DFT results

CHGNet 0.3.0 (machine-learned potential) gives Ge2Si3 (#8) ((010) in-plane biaxial strain of -1%) a V/N of 22 Å3/atom.

r²SCAN predicts that Ca2TiSnO6 (#123) has a V/N of 12 Å3/atom.

HSE06 predicts that BaPbTi2O6 (Pmm2) (+0.8% biaxial strain in the (010) plane) has a calculated min. direct gap of 3.449 eV.

PBEsol gives Co4HfZrSi4 (#123) (+3.6% strain along the [110] axis, no transverse cell relaxation) a density of electronic states g(E) within roughly 0.2 eV on either side of the Fermi level of 0.625 states/eV per atom, a ΔE vs. the undeformed cell of 17.59 meV per atom and a uniaxial stress (tension positive) of 11.24 GPa.

SCAN predicts that a freestanding sheet of BiInS3 (fixed BiInSe3 cell) (remark: doubtful) has an EA of 5.2 eV.

Experimentally, SrTiO3 (Pm-3m) has a smallest direct gap of 3.75 eV (perovskite, ellipsometry). GW (G0W0 from PBEsol) gives cubic perovskite strontium titanate a calculated min. direct gap of 3.793 eV.

PBEsol predicts that Zn3SSe2 (#119) (-3% strain along the [001] axis, no transverse cell relaxation) has a calculated min. direct gap of 1.548 eV.

When AlN (P63mc) at ambient pressure is measured, the volume is 10.43 Å³/atom (diffraction). PW91 gives AlN (Fm-3m) (at 1.5 GPa) a V/N of 8 Å3/atom.